InPdZr6 (space group I4/mmm) by DFT (r2SCAN) => calculated band gap 0.00 eV
Sc2NiAl, (110) film, about 9 Å thick, with In for the outermost Al by DFT (PBEsol) => calculated band gap 0.00 eV
NbPt2 (space group Immm), (100) surface, 4.2 Å film by hybrid DFT (HSE06) => calculated band gap 0.00 eV
ordered Zr0.5Ti0.5Si (space group Pmn2_1), (100)-oriented surface, 5.6 Å thick by DFT (r2SCAN) => calculated band gap 0.00 eV
BiCuYb (space group P6_3mc), (10-10)-oriented surface, 7.9 Å thick by v2-sregTM (remark: 4f levels left out) => calculated band gap 0.00 eV
Ba6Au3As2P (space group Immm) by hybrid DFT (HSE06) => calculated band gap 0.97 eV
Cd2CsKLi2O4 (space group Cm) by M06 => calculated band gap 3.32 eV
FeGeOS (space group P212121), (010) surface, 7.2 Å film by hybrid DFT (HSE06) (remark: doubtful) => calculated band gap 0.61 eV
S2SeTe2Zn5 (space group Cm), (010)-oriented surface, 8.1 Å thick by r²SCAN+rVV10 => calculated band gap 2.56 eV
Au5Cu6Zn (space group Immm), (001) surface, 5.9 Å film by vdW-DF2 => calculated band gap 0.00 eV
CdCu2S4Si (space group I-42m), (100)-oriented surface, 8.1 Å thick by HISS => calculated band gap 1.70 eV [measured: bulk CdCu2S4Si (Pmn21): band gap 2.52 eV (powder, UV/Vis/NIR diffuse reflectance)]
CdO, thin (101)-oriented layer, ~10 Å thick, outermost Cd replaced by Zn by hybrid DFT (HSE06) => calculated band gap 2.15 eV
Hf2Se6Ta (space group R-3), freestanding sheet, 2L by vdW-DF-C09 => calculated band gap 0.00 eV
CsCuF3 (space group P4/mbm), (101) surface, 6.7 Å film by r²SCAN+D3(BJ) => calculated band gap 1.06 eV
beta-Ge2Mo, (100)-oriented surface, 4.9 Å thick by DFT (r2SCAN) => calculated band gap 0.00 eV [measured: bulk Ge2Mo (phase not stated): band gap 0 eV (metallic, no gap)]
LaAg (space group Pnma) by DFT (r2SCAN) => calculated band gap 0.00 eV [measured: LaAg (Pm-3m): band gap 0 eV (a metal, no gap)]
AsCuIn2Se2 (space group I-4m2), (100)-oriented surface, 4.2 Å thick by hybrid DFT (HSE06) => calculated band gap 1.43 eV
HgPb2S5Sn2 (space group Cm), (010)-oriented surface, 6.2 Å thick by hybrid DFT (HSE06) => calculated band gap 1.25 eV
CoNi2Cu (space group P4/mmm) by HSE12s => calculated band gap 0.00 eV
AlNbNiRu (space group F-43m) by BLYP => calculated band gap 0.00 eV
CrNbP (space group P-62m) by DFT (r2SCAN) => calculated band gap 0.00 eV
Cs2H6Si (space group P-3m1), (11-20)-oriented surface, 11.5 Å thick by EV93 => calculated band gap 1.77 eV
Fe6Co2N, (101) film, about 8 Å thick (on the ordered crystal's own axes), with Mn for the outermost Co by hybrid DFT (HSE06) => calculated band gap 0.00 eV
RuSi2V2 (space group P4/mbm) by SG4 => calculated band gap 0.00 eV